DFT (PBEsol) gives a neutral O monovacancy (VO) (site 3 of 4) in Mg7NiO8 (space group P4/mmm) (32-atom simulation cell) (remark: doubtful: the moment doesn't fit the electron count, so bands are partly filled on this k-mesh) an electronic density of states near the Fermi level (within about 0.4 eV) of 0.131 states/eV per atom, a near-EF spin polarization of -34.59 %, a M_tot per cell of 3.448 μ_B and a highest spin moment of any atom of 1.274 μ_B.

DFT (r2SCAN) gives a neutral Cr-on-As antisite in SrCr2As2 (space group I4/mmm) (25-atom cell) (remark: not the ground state; doubtful) an electronic density of states near the Fermi level (within about 0.4 eV) of 0.574 states/eV per atom, a near-EF spin polarization of -9.39 %, a M_tot per cell of 23.87 μ_B and a highest spin moment of any atom of 3.113 μ_B.

DFT (PBEsol) predicts that the (11-20) CoNi surface (space group P-6m2) (3.7 Å slab) has an electronic density of states near the Fermi level (within about 0.2 eV) of 1.666 states/eV per atom, a near-EF spin polarization of -79.53 % and a highest spin moment of any atom of 1.988 μ_B.

DFT (r2SCAN) predicts that zirconium ditelluride (space group C2/m) has a formation energy from the elements of -1.0 eV per atom. Experiment gives ZrTe2 (P-3m1) a formation enthalpy of -294.1 kJ/mol (powder, 298.15 K, fluorine combustion calorimetry).

hybrid DFT (HSE06) gives a neutral Pd monovacancy (VPd) in CaPdAlSi2 (space group I-4m2) (45-atom simulation cell) an electronic density of states near the Fermi level (within about 0.4 eV) of 0.180 states/eV per atom.

DFT (r2SCAN) gives the (11-20) BaZnSi surface (space group P63/mmc) (6.4 Å slab) a specific surface energy of 0.9 J m⁻².

r²SCAN+SOC predicts that Ti on the Hf site (Ti_Hf) in HfZrV4 (space group F-43m) (1/4 substitution) has a substitution energy E_sub of 0.2 eV.

PBEsol+DMFT gives the (110) Mn2NiAl3 surface (space group P4/mmm) (7.8 Å slab) a maximum long-time d-shell magnetic moment in the paramagnetic phase of 3.331 μ_B and a highest instantaneous on-site magnetic moment of the d electrons of 3.506 μ_B.

DFT (r2SCAN) gives the (010) Au6In3Sb2 surface (space group P21/c) (11.3 Å slab) a mean nearest-neighbour (NN) spacing of 2.755 angstrom, a z_max − z_min of the slab's atomic positions of 10.48 angstrom and a minimum nearest-neighbour distance of 2.694 angstrom.

DFT (r2SCAN) gives a neutral Co vacancy (site 2 of 2) in NbWCo6 (space group P-6m2) (24-atom cell) an electronic density of states near the Fermi level (within about 0.4 eV) of 0.682 states/eV per atom, a near-EF spin polarization of -23.32 % and a highest spin moment of any atom of 0.768 μ_B.

TM predicts that a neutral Ti monovacancy (VTi) (site 3 of 3) in HfWTi3C5 (space group R3m) (40-atom simulation cell) has an electronic density of states near the Fermi level (within about 0.4 eV) of 0.323 states/eV per atom.

r²SCAN+SOC gives Lu substituting for In in φ-AgIn2 (space group I4/mcm) (1 in 16) a substitution energy E_sub of -0.9 eV.

r²SCAN0 gives CaLa2Se4 (space group P2/m) a calculated max. energy gap near EF of 2.955 eV and a calculated HOMO-LUMO energy gap ΔEHL of 2.955 eV.

HISS gives Sc4AgZnGa2 (space group R-3m) an electronic density of states near the Fermi level (within about 0.4 eV) of 0.445 states/eV per atom.

DFT (r2SCAN) predicts that ZrAgAl (space group P-62m) has an electronic density of states near the Fermi level (within about 0.2 eV) of 0.360 states/eV per atom.

DFT (r2SCAN) predicts that the (010) AgIn2Te3I surface (space group Cm) (8.9 Å slab) has a conduction band minimum below the vacuum level of 3.9 eV.

DFT-LDA predicts that CsRbNaAs (space group P63mc) (remark: doubtful: it includes the strain energy of another functional's geometry) has a ΔE_mix vs. P63/mmc Rb2NaAs and P63/mmc Cs2NaAs of 1.094 meV per atom.

N12 gives the (110) surface of MgHgTe2 (space group I-42d) (13.7 Å film) an ionisation energy of 5.1 eV.

hybrid DFT (HSE06) predicts that As on the Ge site (AsGe) (site 3 of 3) in ScMn6Ge6 (space group P6/mmm) (1/18 substitution) (remark: doubtful: it includes the strain energy of another functional's geometry) has a substitution energy E_sub of -0.5 eV.

rev-vdW-DF2 gives RuGeSi (space group P4/nmm) (remark: doubtful: it includes the strain energy of another functional's geometry) a formation energy from the elements of -0.3 eV per atom.

BEEF-vdW gives a neutral Pt monovacancy (VPt) (6-fold site) in BaLaPt8B2 (space group P6/mmm) (vs. pure elements, 36 atoms/cell) (remark: doubtful: it includes the strain energy of another functional's geometry) an E_f of 0.4 eV.

HSE03+SOC gives a (110) film of Mg8La (film thickness ~14 Å, {100}-oriented with respect to the parent cubic axes, Cd in place of the outermost Mg) a calculated E_gap of 0.0 eV.

hybrid DFT (HSE06) predicts that Sb on the Pb site (SbPb) in Tl2Pb2Se3 (space group P-1) (1/8 substitution) has a calculated max. energy gap near EF of 0.311 eV and a calculated HOMO-LUMO energy gap ΔEHL of 0.000 eV.

r²SCAN+SOC predicts that Br substituting for Te (next to 3 Ca, 1 La and 2 Y) in Ca4LaY3Te8 (space group R-3m) (1 in 16) (remark: doubtful: it includes the strain energy of another functional's geometry) has a substitution energy E_sub of 0.7 eV.

TPSS gives In on the Ga site (InGa) (next to 2 As and 2 P) in Ga5P2As2Sb (space group C2) (1/15 substitution) (remark: doubtful: it includes the strain energy of another functional's geometry) a substitution energy E_sub of 0.4 eV.

DFT (PBEsol) predicts that U2Ni2Sn (space group P4/mbm) has a net magnetic moment μ of 0.3 μB/atom.

DFT-LDA gives a sheet of antimony trisulfide (space group P21/m) (N = 2 layers) a me* of 0.22 m_e.

HSEsol gives Fe on the Co site (FeCo) (10-fold site) in ThCo9Si2 (space group I41/amd) (1/18 substitution) an electronic density of states near the Fermi level (within about 0.4 eV) of 0.356 states/eV per atom, a near-EF spin polarization of -1.60 %, a M_tot per cell of 29.23 μ_B and a highest spin moment of any atom of 2.993 μ_B.

DFT (PBEsol) predicts that neutral Ga on the Y site (GaY) in Y2Ir4GaGe3 (space group P-4m2) (vs. pure elements, 30 atoms/cell) has an E_f of 3.5 eV.

DFT (r2SCAN) predicts that a neutral N monovacancy (VN) in Mo3Ni2N (space group P4132) (24-atom simulation cell) has an electronic density of states near the Fermi level (within about 0.4 eV) of 0.744 states/eV per atom.

AM05 gives Cu4Cd2SiGeSe4Te4 (space group P1) (remark: doubtful: it includes the strain energy of another functional's geometry) a formation energy from the elements of -0.2 eV per atom.

HISS predicts that a sheet of RhPCl2 (space group P3m1) (2 layers) (remark: doubtful) has a conduction band minimum below the vacuum level of 5.3 eV.